DFT results

alpha-magnesium antimonide, geometry optimized at the r²SCAN+rVV10 level / G₀W₀@HSE06 / calculated smallest direct band-gap energy E_g,dir 2.10 eV
GdFeO3 in Pnma / r2SCAN / cohesive energy (E_c) 6.20 eV/atom
MoAg2I4O14 in C2/c, no. 15 / SCAN / enthalpy of formation -0.68 eV/atom
TiCu3LiS4 in P-43m, no. 215 / r2SCAN / cohesive energy (E_c) 4.27 eV/atom
pyrite-type osmium disulfide, with r2SCAN cell and atomic positions / PBEsol with ACBN0's U's / calculated bandgap energy 0.29 eV [lab value: optical gap 2.0 eV (298 K)]
monoclinic nickel diphosphide / BLYP / mean atomic volume 16.1 Å³/atom [lab value: volume 14.50 Å³/atom (diffraction)]
Bi3TeO9B in P63, no. 173, with r2SCAN cell and atomic positions / r2SCAN0 / calculated bandgap energy 5.04 eV
gadolinium scandate in Pnma, no. 62 / r2SCAN+D4 / enthalpy of formation -3.87 eV/atom
B20 RuGe in P213 / revPBE / enthalpy of formation -0.25 eV/atom
CsTmCdTe3 in Cmcm, on the r2SCAN+rVV10 structure / DD-RSH-CAM (remark: 4f levels left out) / calculated bandgap energy 2.56 eV [lab value: band gap 2.01 eV (orthorhombic)]
Ca4LaO(BO3)3 in Cm / r2SCAN0 / calculated bandgap energy 7.14 eV
Lu5Si3 in P63/mcm / r2SCAN+rVV10 / mean atomic volume 22.0 Å³/atom [lab value: volume 22.35 Å³/atom (diffraction)]
rock-salt CaS in Fm-3m / SCAN / zone-center TO phonon frequency 230 cm^-1 [lab value: zone-centre TO phonon 229 cm⁻¹]
cotunnite-type stannous chloride in Pnma, no. 62 / r2SCAN0 / length of lattice vector a 8.108 Å / lattice parameter b 4.270 Å / lattice constant c 9.760 Å [lab value: a = 7.793, b = 4.43, c = 9.207 Å (diffraction, on the paper's own axes)]
monoclinic NaSbS2 in C2/c / HSE06, corrected for spin-orbit coupling / enthalpy of formation -0.73 eV/atom
niobium / r2SCAN / rigidity modulus μ of the isotropic aggregate 23.9 GPa / polycrystalline elastic modulus E 68.7 GPa / orientation-averaged Poisson's ratio 0.435 / elastic stiffness coefficient c11 253 GPa / elastic stiffness coefficient c12 138 GPa / elastic stiffness coefficient c13 138 GPa [lab value: shear modulus 36.7 GPa (bcc), Young's modulus 103.4 GPa (bcc), Poisson's ratio 0.397 (293 K, isotropic aggregate), C11 246 GPa (single crystal, 300 K), C12 129 GPa (bcc)]